Computed values

TPSS run on B2 Fe3 Pt1 (No. 42) finished: density of states within about 0.2 eV of the Fermi level = 0.465 states/eV per atom, spin polarisation near the Fermi level = -30.63 %, largest spin moment on one atom = 2.341 μB
GGA-PBEsol run on 10H-ZnS (No. 186) finished: calculated band gap = 2.10 eV; vs experimental value: ZnS (cubic, F-43m): band gap 3.68 eV (298 K)
LAK run on Ag5 Ni1 Sn2 (No. 25), +2.4% uniaxial deformation along [001] (remark: doubtful) finished: energy relative to the unstrained cell = 2.113 meV/atom
MACE-MPA-0+D3(BJ) (machine-learned potential) run on H2 O4 Se1 (No. 19) finished: volume = 12.1 Å³/atom; vs experimental value: volume 11.54 Å³/atom (diffraction)
GGA-PBEsol run on LaScO3 (R-3c), at 4 GPa finished: volume = 12.7 Å³/atom; vs experimental value: LaScO3 (Pnma) at ambient pressure: volume 13.31 Å³/atom (diffraction)
PET-OMAD-S (machine-learned potential) run on H8 Li3 N4 Na1 (No. 82) finished: volume = 8.9 Å³/atom
MACE-MPA-0 (machine-learned potential) run on Ba2 O6 Ru1 Ta1 (No. 123) finished: shear modulus (Hill average) = 71.40 GPa, Young's modulus (Hill average) = 185.9 GPa
GGA-PBE run on Hf1 Mo4 N6 Zr1 (No. 156) finished: volume = 10.7 Å³/atom